trigonal HoAl3Cl12 (#151)
functional: r2SCAN+rVV10
volume: 29 Å³/atom

hexagonal Y3NiAl5 (#189)
functional: DFT-r2SCAN
wavelength (dip in reflectance): 470 nm
reflectance (dip in reflectance): 47 %

rhombohedral Y8Si3Te4S (#166)
functional: r2SCAN+rVV10
electrons per atom (filled shells, Y 4d): 2.0
band centre from the Fermi level (filled shells, Y 4d): -3.02 eV
electrons per atom (filled shells, Si 3p): 3.3
band centre from the Fermi level (filled shells, Si 3p): -1.87 eV
electrons per atom (filled shells, Te 5s): 1.6
band centre from the Fermi level (filled shells, Te 5s): -12.25 eV

rhombohedral Tl2CaO2 (#166)
functional: r2SCAN+rVV10
mean electron effective mass: 0.79 m_e

CsSrMnS4 (P21/m)
functional: r2SCAN+rVV10
electron density of states mass: 1.0 m_e
effective density of conduction states at 300 K: 2.7e+19 per cm³
distance to the next conduction band of its spin: 0.19 eV
distance to the conduction bottom of the other spin: 0.85 eV
hole mass: 1.4 m_e
hole density of states mass: 1.8 m_e

tetragonal La2IrSn8 (#123)
functional: DFT-r2SCAN
field gradient Vzz (La): 1.96 ×10²¹ V/m²
field gradient's asymmetry (La): 0.00
quadrupole coupling size (La): 9.78 MHz
highest NQR line (La): 2.10 MHz

trigonal Ba2PdSn6 (#164)
functional: DFT-r2SCAN
interband ε2 (0.5 eV): 46
interband ε2 (0.75 eV): 55
interband ε2 (1 eV): 44
interband ε2 (1.25 eV): 30
interband ε2 (1.5 eV): 28
interband ε2 (2 eV): 21

SiSe2 (P21/c)
functional: r2SCAN+rVV10 shifted to the HSE06 gap
onset of direct absorption at 1 per μm: 3.44 eV
calculated onset above band gap: 0.34 eV
onset of direct absorption at 10 per μm: 3.86 eV
direct absorption at 589 nm: 0.00 per μm
efficiency of an ideal solar cell 0.5 μm thick by direct absorption: 1.5 %

triclinic VO2 (vanadium(IV) oxide) (#2)
functional: r2SCAN+U
bulk modulus: 130 GPa
expt.: VO2 (monoclinic M1, P21/c): bulk modulus = 194 GPa (single crystal, 300 K, single-crystal XRD equation of state)

rhombohedral Ca3Ag2Al7 (#166)
functional: DFT-r2SCAN
formation energy: -0.3 eV/atom

Na3Th(PO4)(P2O7) (P-1)
functional: DFT-r2SCAN
bulk over shear modulus: 2.56
longitudinal sound speed: 5.00 km/s
transverse sound speed: 2.53 km/s
mean sound speed: 2.84 km/s
Debye temperature: 363 K
minimum lattice thermal conductivity: 1.0 W/(m K)

Na2Cu(SO4)2·6H2O (P21/c)
functional: r2SCAN+U
energy above hull: 4 meV/atom
density: 2.28 g/cm³

tetragonal Sc3CuAl2 (#123)
functional: DFT-r2SCAN
formation energy: -0.4 eV/atom

celestine (strontium sulphate)
functional: r2SCAN shifted to the HSE06 gap
refractive index at 589 nm (along a): 1.68
refractive index at 589 nm (along b): 1.66
refractive index at 589 nm (along c): 1.66
expt.: refractive index = 1.622 (celestine)

BaNi2Sn (R-3m)
functional: DFT-r2SCAN
resistivity times mean free path along worst axis: 103 ×10⁻¹⁶ Ω m²

PbPdNpO6 (P-31c)
functional: DFT-r2SCAN
mean electron effective mass: 3.70 m_e